Computed values

Calculations on Nd2FeO4 (I4/mmm) with HSEsol yield a net magnetic moment of 1.4 μB per atom. Calculations on Li3Fe4CoO8 (P-1) with r²SCAN yield a net magnetic moment of 0.2 μB per atom. Calculations on Fe3CoNi8 (P2/m) with r²SCAN yield a net magnetic moment of 1.4 μB per atom. Calculations on layered perovskite SRO214 (I4/mmm) (-2% uniaxial strain along [100]) with GGA-PBE yield a net magnetic moment of 0.0 μB per atom. With DFT-LDA, we obtain for PtNi3 (Pmmm) a net magnetic moment of 0.5 μB per atom. As measured, Ni0.75Pt0.25 (alloy) has a saturation moment per atom of 0.44 μB. Calculations on Ce2YScO6 (P3m1) (+3% shear strain between [0001] and [1-100]) with GGA-PBEsol yield a net magnetic moment of 0.2 μB per atom. With AM05, we obtain for MnFe2Co4Ni5 (Pmmm) (at 8 GPa) a net magnetic moment of 1.3 μB per atom. Calculations on Fe4Ir2PtNi (C2/m) with LAK yield a net magnetic moment of 1.9 μB per atom. Calculations on lithium manganese(II) phosphate (Pnma) (+3% uniaxial strain along [001]) with GGA-PBEsol (remark: not the ground state) yield a net magnetic moment of 0.7 μB per atom. With revTPSS, we obtain for SrCaFeNbO6 (F-43m) (at 20 GPa) a net magnetic moment of 0.1 μB per atom. Calculations on KVAl10O17 (Cm) with PBE+U yield a net magnetic moment of 0.1 μB per atom. Calculations on TiVO3 (R3c) with GGA-PBE yield a net magnetic moment of 0.0 μB per atom. Calculations on Ge2VSbTe5 (P3m1) (+0.8% biaxial strain in the (0001) plane) with r²SCAN yield a net magnetic moment of 0.2 μB per atom. Calculations on CrMoN2 (R-3m) (on the lattice of TiMoN2) with GGA-PBEsol yield a net magnetic moment of 0.7 μB per atom. Calculations on Fe4C (Pm-3m) (on the lattice of V4C) with GGA-PBEsol yield a net magnetic moment of 2.0 μB per atom. With GGA-PBE, we obtain for PtNi5 (Cmmm) a net magnetic moment of 0.6 μB per atom. Calculations on elemental manganese (Fmmm) (at 15 GPa) with GGA-PBE yield a net magnetic moment of 0.0 μB per atom. With PBE+rVV10L, we obtain for CdCl2-type cobaltous chloride (R-3m) (-1.6% uniaxial strain along [11-20]) a net magnetic moment of 1.0 μB per atom. With WC, we obtain for MnVO4 (P21/c) a net magnetic moment of 0.7 μB per atom. Calculations on a sheet of Cd2FeO6 with GGA-PBE (remark: doubtful: the run may have ended in a false, metastable or unconverged electronic or spin state) yield a net magnetic moment of 0.3 μB per atom. Calculations on Fe3Co3Si2 (R3m) with r²SCAN yield a net magnetic moment of 1.4 μB per atom. When Fe1.5Co1.5Si (alloy, Fm-3m) is measured, the saturation moment per atom is 1.405 μB (1.8 K, SQUID magnetometry). Calculations on TaCrC2 (P4/mmm) (on the lattice of TaMoC2) with r²SCAN yield a net magnetic moment of 0.6 μB per atom. With GGA-PBE, we obtain for Fe4Co3Ni (Im-3m) a net magnetic moment of 2.1 μB per atom. With GGA-PBE, we obtain for a sheet of MnPS3 (remark: not the ground state) a net magnetic moment of 1.0 μB per atom. With LAK, we obtain for Fe2CoNi (Pmmm) (-0.5% uniaxial strain along [010]) a net magnetic moment of 2.0 μB per atom. Calculations on Mn6AgZnN2 (P4/mmm) (+1% uniaxial strain along [110]) with RPBE yield a net magnetic moment of 1.1 μB per atom. With r²SCAN, we obtain for SrCr2F10 (C2) a net magnetic moment of 0.0 μB per atom. Calculations on dichromium tritelluride (R-3) with WC yield a net magnetic moment of 1.2 μB per atom. Experiment gives CrTe1.5 (alloy, P-31c) a saturation moment per atom of 0.72 μB (5 K, magnetisation isotherm). With GGA-PBEsol, we obtain for Mn6Pt5Cu (Pmmm) a net magnetic moment of 2.1 μB per atom. With optB86b-vdW, we obtain for Mn3NiN (P-4m2) a net magnetic moment of 0.0 μB per atom. With rSCAN, we obtain for Fe3TeO6 (R3) a net magnetic moment of 0.5 μB per atom. With HSEsol, we obtain for Ag2Co2AlGaO6 (Pmm2) (spins ferromagnetic) a net magnetic moment of 0.5 μB per atom.